compound  symmetry  case  theory  remark  result  experimental value
La4O4(O2)3  C2/m  spin-paired calculation  r2SCAN+rVV10  -  computed least direct gap 0.25 eV  -
SrB2O4 (strontium metaborate)  Pccn  -  DFT (r2SCAN)  -  volume 11 Å³ per atom  SrB2O4 (Pbcn): volume = 12.26 Å³/atom (293 K, diffraction)
Ti3Ru2O11  C2/c  -  DFT (r2SCAN)  -  largest atomic moment 1.03 μB; magnetisation 0.00 T; lead of parallel spins over the best other order -155 meV per magnetic atom  -
Ta5VRe4  P4/mmm  -  DFT (PBEsol)  -  net magnetic moment 0.0 μB per atom  -
TiGe  Pnma  -  DFT (r2SCAN)  -  volume 16 Å³ per atom  -
Bi8Te3  R-3m  -  vdW-DF-cx  -  net magnetic moment 0.0 μB per atom  -
LiDy4Al2TaO12  P-1  -  r2SCAN+rVV10  -  volume 11 Å³ per atom  -
SrFeP2O7  P21/c  -  r2SCAN+U  -  largest atomic moment 3.40 μB; magnetisation 0.00 T; lead of parallel spins over the best other order -1 meV per magnetic atom  -
Cs2SnH6  Fm-3m  (331) surface  DFT (r2SCAN)  -  surface energy 0.1 J/m²  -
In2Al2SnTe4  C2  -  r2SCAN+rVV10  -  net magnetic moment 0.0 μB per atom  -
ZnSb2  P21/c  temperature: 300  Boltzmann equation in r2SCAN  -  mean lattice thermal conductivity at 300 K by the Boltzmann equation in r2SCAN 6.82 W/(m K); lattice thermal conductivity in its worst direction at 300 K by the Boltzmann equation in r2SCAN 5.75 W/(m K); ratio of the best direction's lattice thermal conductivity to the worst's at 300 K by the Boltzmann equation in r2SCAN 1.52; mean width of the phonons, as a share of their frequency, at 300 K by the Boltzmann equation in r2SCAN 0.91 %; share of the lattice thermal conductivity that is tunnelling between modes at 300 K by the Boltzmann equation in r2SCAN 1.60 %  -
mullite-type SmMn2O5  -  -  r2SCAN+U  4f moments left out  largest atomic moment 3.28 μB; magnetisation 0.00 T; lead of parallel spins over the best other order -5 meV per magnetic atom  -
Te9S  P3121  -  hybrid DFT (HSE06)  -  computed least direct gap 1.12 eV  -
HgCl2 (mercury(II) chloride)  Cmce  -  rev-vdW-DF2  -  formation energy -0.7 eV per atom  HgCl2 (Pnma): formation enthalpy = -224.3 kJ/mol (298.15 K)
Ca4LaN3  R-3m  -  vdW-DF-cx  -  volume 22 Å³ per atom  -
SrNi2Ge  Pmmn  -  DFT (r2SCAN)  -  spin polarisation of the current, negative for the minority spin 0.00 %; lowest plasma frequency of any direction 0.99 eV; highest plasma frequency of any direction 4.59 eV; resistivity times mean free path 20.4 10⁻¹⁶ Ω m²; resistivity times mean free path, along the best axis 13.2 10⁻¹⁶ Ω m²; resistivity times mean free path, along the worst axis 185.7 10⁻¹⁶ Ω m²  -